First-principles data

AuBiTe<sub>2</sub> (space group R-3m) | rev-vdW-DF2 | electronic density of states near the Fermi level (within about 0.2 eV) 0.401 states/eV per atom | mean Fermi velocity ⟨v<sub>F</sub>⟩ 8.152 10⁵ m/s | VRH shear modulus G 17.68 GPa | Young's modulus E in the Hill approximation 48.25 GPa | single-crystal elastic constant C11 79.40 GPa | single-crystal elastic constant C12 47.50 GPa
C15 TiCo<sub>2</sub>, +1% biaxial strain in the (110) plane | LDA | electronic density of states near the Fermi level (within about 0.2 eV) 1.419 states/eV per atom
SrInAlGe2 (space group P3m1) | WC | electronic density of states near the Fermi level (within about 0.2 eV) 0.131 states/eV per atom
NbMo<sub>2</sub>SiC<sub>4</sub> (space group P3m1) | HSE06 | electronic density of states near the Fermi level (within about 0.2 eV) 0.099 states/eV per atom
AgAuTe2 (space group C2/m) | r²SCAN | electronic density of states near the Fermi level (within about 0.2 eV) 0.228 states/eV per atom | mean Fermi velocity ⟨v<sub>F</sub>⟩ 5.340 10⁵ m/s
Co2TaSi2 (space group I4/mmm) | OFR2 | electronic density of states near the Fermi level (within about 0.2 eV) 0.442 states/eV per atom
silver (Ag), +1.6% uniaxial strain along [111], other dimensions held | PBEsol | electronic density of states near the Fermi level (within about 0.2 eV) 0.265 states/eV per atom | mean Fermi velocity ⟨v<sub>F</sub>⟩ 14.12 10⁵ m/s | isotropically averaged Drude plasma energy 9.125 eV | in-plane Drude plasma frequency 9.141 eV | c-axis unscreened plasma energy 9.094 eV | direction-averaged ρλ 8.463 10⁻¹⁶ Ω m²; vs lab value: unstrained Ag (Fm-3m): plasma energy = 9.2 eV (optical constants), plasma energy = 9.2 eV (Drude fit with constant interband permittivity), plasma energy = 9.01 eV (Drude fit by eye to infrared optical constants)
Al<sub>2</sub>LaZn<sub>3</sub> (space group P6/mmm) | AM05 | electronic density of states near the Fermi level (within about 0.2 eV) 0.508 states/eV per atom
ordered Hf<sub>0.5</sub>Zr<sub>0.5</sub>Au (space group Pmmm) | PBEsol | electronic density of states near the Fermi level (within about 0.2 eV) 1.002 states/eV per atom | mean Fermi velocity ⟨v<sub>F</sub>⟩ 4.913 10⁵ m/s | isotropically averaged Drude plasma energy 6.789 eV | direction-averaged ρλ 6.482 10⁻¹⁶ Ω m²
dihafnium sulfide (Hf<sub>2</sub>S) (space group P6<sub>3</sub>/mmc), -2.4% biaxial strain in the (10-10) plane | HSE12s+SOC | electronic density of states near the Fermi level (within about 0.2 eV) 0.307 states/eV per atom | strain energy E<sub>s</sub> 21.19 meV atom⁻¹ | average in-plane stress (tensile positive) -7.158 GPa
Co<sub>2</sub>NiGe<sub>2</sub> (space group R3m), +0.8% uniaxial strain along [11-20] | AM05 | electronic density of states near the Fermi level (within about 0.2 eV) 0.510 states/eV per atom
dinickel boride (Ni<sub>2</sub>B) (space group I4/mcm), at 8 GPa | PBEsol | electronic density of states near the Fermi level (within about 0.2 eV) 0.591 states/eV per atom
Re<sub>3</sub>Ga (space group Fm-3m) | HISS | electronic density of states near the Fermi level (within about 0.2 eV) 0.631 states/eV per atom | VRH shear modulus G 110.7 GPa | Young's modulus E in the Hill approximation 300.6 GPa | single-crystal elastic constant C11 445.1 GPa | single-crystal elastic constant C12 303.5 GPa | single-crystal elastic constant C44 149.5 GPa
CuSi (space group Immm), at 5 GPa | HSE06 | electronic density of states near the Fermi level (within about 0.2 eV) 0.191 states/eV per atom | mean Fermi velocity ⟨v<sub>F</sub>⟩ 10.04 10⁵ m/s
B20 nickel monosilicide (space group P2<sub>1</sub>3), +2.4% uniaxial strain along [111] | r2SCAN+rVV10 | electronic density of states near the Fermi level (within about 0.2 eV) 0.314 states/eV per atom
V4C2AsSe (space group P-6m2), on the lattice of Ti4C2AsSe | r²SCAN | electronic density of states near the Fermi level (within about 0.2 eV) 0.788 states/eV per atom
Rh<sub>3</sub>Ir (space group Pm-3m), +3% uniaxial strain along [001] | HSE06 | electronic density of states near the Fermi level (within about 0.2 eV) 0.901 states/eV per atom | mean Fermi velocity ⟨v<sub>F</sub>⟩ 6.374 10⁵ m/s | strain energy E<sub>s</sub> 14.91 meV atom⁻¹ | σ<sub>uniaxial</sub> (tensile > 0) 11.49 GPa
HfNb<sub>2</sub>Si<sub>2</sub>C<sub>5</sub> (space group R3m) | PBEsol | electronic density of states near the Fermi level (within about 0.2 eV) 0.369 states/eV per atom | VRH shear modulus G 36.70 GPa | Young's modulus E in the Hill approximation 103.5 GPa | single-crystal elastic constant C11 328.1 GPa | single-crystal elastic constant C12 116.4 GPa | single-crystal elastic constant C13 121.7 GPa
Mg<sub>2</sub>CoSn (space group P6<sub>3</sub>/mmc), -2% uniaxial strain along [11-20] | r²SCAN | electronic density of states near the Fermi level (within about 0.2 eV) 0.528 states/eV per atom | strain energy E<sub>s</sub> 2.790 meV atom⁻¹ | σ<sub>uniaxial</sub> (tensile > 0) -2.494 GPa
Mg<sub>3</sub>La (space group I4/mmm) | PBEsol | electronic density of states near the Fermi level (within about 0.2 eV) 0.722 states/eV per atom
ordered Ge<sub>0.5</sub>Si<sub>2.5</sub>C (space group P3m1) | LDA | electronic density of states near the Fermi level (within about 0.2 eV) 0.228 states/eV per atom
LuNi<sub>2</sub>Si<sub>2</sub> (space group I4/mmm) | r²SCAN | electronic density of states near the Fermi level (within about 0.2 eV) 0.574 states/eV per atom
V<sub>5</sub>Al (space group P4/mmm) | HSE06 | electronic density of states near the Fermi level (within about 0.2 eV) 0.571 states/eV per atom
Pd<sub>5</sub>SnSi (space group P4/mmm) | r2SCAN+SOC | electronic density of states near the Fermi level (within about 0.2 eV) 0.143 states/eV per atom